MS2 gives Na₂CdGe₂Se₆ (No. 9) a calculated band gap of 1.95 eV. HSEsol gives ZrSnS₃ (No. 62) (remark: without LO-TO splitting) a top optical phonon of 347 cm-1. Experiment gives it a highest zone-centre phonon of 331.5 cm⁻¹ (single crystal, 5 K, Raman). vdW-DF2 predicts that 1T-TiSe₂ (No. 164) (remark: the same as without the splitting, since it is a metal in vdW-DF2) has a highest phonon at Γ with LO-TO splitting of 252 cm⁻¹. revPBE+D3 predicts that α-Zr (No. 194) has an isotropic shear modulus of 35.4 GPa, an isotropic Young's modulus of 95.0 GPa, an isotropic Poisson's ratio of 0.341, an elastic constant C11 of 155 GPa, an elastic constant C12 of 65.9 GPa and an elastic constant C13 of 69.9 GPa. Measurements on it find a shear modulus of 33 GPa (hexagonal), a Young's modulus of 94.5 GPa (hcp, average), a Poisson's ratio of 0.35 (α (hcp), 298 K), a C11 of 143.4 GPa (single crystal, ultrasonic), a C12 of 72.8 GPa (hcp, single crystal, 298 K) and a C13 of 65.3 GPa (single crystal, ultrasonic). r2SCAN, at 300 K with vibrations predicts that AuIn2 (Fm-3m) has a volume of 24.1 Å³/atom. In experiments on AuIn2 (Fm-3m), the volume is 22.91 Å³/atom (diffraction). BEEF-vdW gives wulfenite (PbMoO4) (I41/a) a bulk modulus of 60 GPa. As measured, it has a bulk modulus of 72.4 GPa (wulfenite, single crystal, 298 K, adiabatic). optB86b-vdW predicts that CsCl-type ScRu has an energy of formation of -0.55 eV/atom. In the lab, it shows a formation enthalpy of -89 kJ/mol (powder, direct synthesis calorimetry). PBE+D3 predicts that Cs₂Ba₃(P₂O₇)₂ (No. 19) has an energy of formation of -2.68 eV/atom. optB88-vdW gives rhombohedral perovskite CsGeI₃ an energy of formation of -0.89 eV/atom. r2SCAN+D4 gives BaAl₄Se₇ (No. 7) an energy of formation of -1.29 eV/atom. LC-ωPBE predicts that Ba₆BiB₃S₁₂ (No. 14) (on the r2SCAN+rVV10 structure) has a calculated least direct gap of 8.25 eV. AM05 gives RbPSe₆ (No. 29) a volume of 30.9 Å³/atom. As measured, it has a volume of 28.92 Å³/atom (293 K, diffraction). MS2 predicts that Ba₃GeS₅ (No. 62) has a volume of 27.7 Å³/atom. Experiment gives it a volume of 27.49 Å³/atom (296 K, diffraction). HSEsol predicts that chalcopyrite AgGaS₂ has a Debye temperature of 269 K. Measurements on it find a Debye temperature of 255 K (single crystal). diffusion Monte Carlo gives Na2SO3 (P-3) (on the r2SCAN structure) a cohesive energy of 4.03 eV per atom. In the lab, it shows a cohesive energy of 2364 kJ/mol (enthalpy of atomisation at 298 K). r2SCAN0 predicts that Ti₂SnC MAX phase has an elastic constant C33 of 315 GPa, an elastic constant C44 of 109 GPa and an elastic constant C66 of 112 GPa. evGW0 gives Sn₂Ta₂O₇ (No. 227) (on the r2SCAN structure) a calculated least direct gap of 2.94 eV. r2SCAN+D3 gives natisite-type Li₂TiGeO₅ an energy of formation of -2.56 eV/atom. r2SCAN+rVV10 predicts that scheelite HfGeO₄ has a calculated band gap of 5.02 eV. DD-RSH-CAM with spin-orbit coupling gives Rb2TeI6 (Fm-3m) (on the r2SCAN+rVV10 structure) a calculated band gap of 2.04 eV. Measurements on Rb2TeI6 (P4/mnc) find an optical gap of 1.46 eV (300 K, diffuse reflectance). DFT (PBEsol) predicts that Ba₃P₃O₁₀Cl (No. 29) has an energy of formation of -2.79 eV/atom. CAM-B3LYP predicts that rutile-type MnF₂ (on the r2SCAN+U structure) has a calculated least direct gap of 7.97 eV. In the lab, it shows a band gap of 9.0 eV (rutile). r2SCAN meta-GGA gives Cs2KMnF6 (Fm-3m) a lattice constant a of 9.029 Å. When Cs2KMnF6 (Fm-3m) is measured, a = 9.067 Å (single crystal, single-crystal X-ray diffraction). r2SCAN-L predicts that AgCd2GaS4 (Pmn21) has a volume of 23.7 Å³/atom. In the lab, AgCd2GaS4 (Pmn21) shows a volume of 23.30 Å³/atom (293 K, diffraction). PBE0 gives C14 ScFe₂ a lattice constant a of 5.128 Å and a lattice constant c of 8.206 Å. When it is measured, a = 4.954, c = 8.104 Å (powder, energy-dispersive XRD at zero pressure). r2SCAN+rVV10 gives benitoite (BaTiSi₃O₉) an elastic constant C33 of 226 GPa, an elastic constant C44 of 58.8 GPa and an elastic constant C66 of 63.8 GPa. PET-OMat, Reuss's bound at 300 K, on a structure that the potential relaxed and DFT didn't predicts that Ca₂CuO₃ (No. 71) has a bulk modulus of 100 GPa. r2SCAN+D4 predicts that CsB₃O₅ (No. 19) has an energy of formation of -2.60 eV/atom. BLYP gives ErCl₃ (No. 12) (remark: it relaxed far from the starting structure; 4f levels left out) a calculated band gap of 5.26 eV. r2SCAN+rVV10 predicts that A15 V₃Sn has a volume of 15.7 Å³/atom. As measured, it has a volume of 15.44 Å³/atom (diffraction). DFT-LDA gives rhombohedral S (No. 148) a longitudinal speed of sound of 3.84 km/s, a transverse speed of sound of 2.31 km/s and a Debye temperature of 266 K. Experimentally, S (α, orthorhombic, Fddd) has a Debye temperature of 527 K (298 K). PBE0 gives Sr2YbNbO6 (P21/c) a spin moment of Yb of 0.98 μB.